PET-OMAD-S (machine-learned potential) predicts that Al$_2$GaP$_2$As in #156 (-3% equibiaxial strain in (10-10)) has a volume of 20.3 Å^3/atom.

PBEsol gives Fe$_2$Ga in #65 a density of 8.481 g/cm³, an average nearest-neighbor distance of 2.389 angstrom, a lattice parameter a of 4.044 angstrom, a b-axis length of 7.012 angstrom, a c lattice constant of 2.505 angstrom and an average Ga-site bond length (14 nearest neighbors) of 2.630 angstrom.

GW (G0W0 from PBE) gives AlBN$_2$ in #160 (-0.5% equibiaxial strain in (0001)) a calculated energy band gap of 4.59 eV.

PBE+D3(BJ) gives TaReS2Se2 in P3m1 a ΔE$_f$ of -0.65 eV/atom.

PBEsol predicts that ZrO2 in P21/c (on the lattice of TiO2) (remark: without LO-TO splitting) has a maximum zone-center phonon frequency (no LO-TO splitting) of 836 1/cm. As measured, unstrained ZrO2 (monoclinic, P21/c) has a highest zone-centre phonon of 753 cm⁻¹ (powder, Raman spectroscopy).

LDA predicts that FeB-type titanium monoboride ((001) in-plane biaxial strain of +1%, no out-of-plane cell relaxation) has a density of states within about 0.2 eV of the Fermi energy of 0.509 states/eV per atom, an elastic strain energy of 2.951 meV atom⁻¹ and an average in-plane stress (tensile positive) of 5.867 GPa.

MACE-MPA-0 (machine-learned potential) predicts that MoAu$_7$ in #229 has a volume of 18.2 Å^3/atom.

PET-MAD-S 1.6 (machine-learned potential) predicts that VWO$_5$ in #107 (remark: without LO-TO splitting) has a maximum zone-center phonon frequency (no LO-TO splitting) of 980 1/cm.

PBEsol predicts that CuHgO$_2$ in #156 has a density of states within about 0.2 eV of the Fermi energy of 0.786 states/eV per atom, an average Fermi velocity of 1.933 10⁵ m/s, an elastic constant C$_{11}$ of 124.5 GPa, an elastic constant C$_{12}$ of 109.3 GPa, an elastic constant C$_{13}$ of 134.1 GPa and an elastic constant C$_{33}$ of 267.0 GPa.

PET-OMat-S (machine-learned potential) predicts that Ga$_6$PAs$_2$Sb$_3$ in #156 has an elastic constant C$_{44}$ of 28.96 GPa, a Hill-averaged Poisson ratio of 0.246, an empirically predicted hardness H$_V$ of 4.765 GPa, a longitudinal wave speed c$_L$ in a polycrystal of 4.298 km s⁻¹, a transverse wave speed c$_T$ in a polycrystalline solid of 2.496 km s⁻¹ and a Debye temperature from elastic constants of 277.1 K.

HSE06@PBE predicts that TaNbO$_5$ in #10 (+2.4% equibiaxial strain in (001)) has a calculated minimum direct band gap of 4.500 eV.

MACE-MPA-0 (machine-learned potential) predicts that Co2PdNi2 in R-3m (at 20 GPa) has a volume of 11.1 Å^3/atom.

PET-OMat-S (machine-learned potential) predicts that BST50 in #225 (under uniaxial strain of +0.75% in the [111] direction) has a volume of 12.8 Å^3/atom.

HSE06 gives lanthanum gallate in #140 a calculated minimum direct band gap of 5.100 eV. When LaGaO3 (Pnma) is measured, the band gap is 4.4 eV.

LAK predicts that SnGeSi$_2$O$_8$ in #35 ((001) in-plane biaxial strain of -3%, no out-of-plane cell relaxation) has a directional harmonic mean hole mass ⟨1/m$_h$*⟩⁻¹ of 1.363 m₀, an elastic strain energy of 32.89 meV atom⁻¹ and an average in-plane stress (tensile positive) of -19.60 GPa.

PBE gives chalcopyrite ZnGeAs2 in I-42d (-3% uniaxial strain along [001], other dimensions held) a minimum optical phonon frequency ω$_{min}$ at the Γ point (imaginary modes negative) of 62.99 1/cm.

PBEsol predicts that CoRuAl2 in P4/mmm (+3% uniaxial strain along [001], other dimensions held) has a density of states within about 0.2 eV of the Fermi energy of 0.555 states/eV per atom, an average Fermi velocity of 3.951 10⁵ m/s, an elastic strain energy of 11.08 meV atom⁻¹ and a uniaxial stress (+ tensile, − compressive) of 9.148 GPa.

MACE-MPA-0 (machine-learned potential) gives LuYO$_3$ in #156 a ΔE$_f$ of -3.70 eV/atom.

PBEsol gives SnGe in #194 (remark: doubtful: it relaxed to a cell whose proportions differ from the given one's by over 8%) a density of states within about 0.2 eV of the Fermi energy of 0.529 states/eV per atom and a relative energy E$_{rel}$ (reference: P3m1 structure) of 62.56 meV atom⁻¹.

r2SCAN gives Mg$_2$NiAs$_2$O$_8$ in #14 a net magnetization of 0.00 μB/atom.

MACE-MPA-0 (machine-learned potential) predicts that SnPbSTe in #160 has a ΔE$_f$ of -0.41 eV/atom.

HSE06@PBE predicts that Pb2ZrHfO6 in Pmm2 has a calculated energy band gap of 3.24 eV.

r2SCAN predicts that cobalt monoboride in #62 (at p = 5 GPa) has a maximum distance from Co to its first-shell neighbors of 2.117 angstrom and a volume strain ε$_V$ of -1.465 %.

PBEsol gives schreibersite (triiron phosphide) (under uniaxial strain of -1% in the [001] direction) a net magnetization of 1.30 μB/atom. Measurements on unstrained Fe3P (I-4) find a saturation moment per atom of 1.38 μB.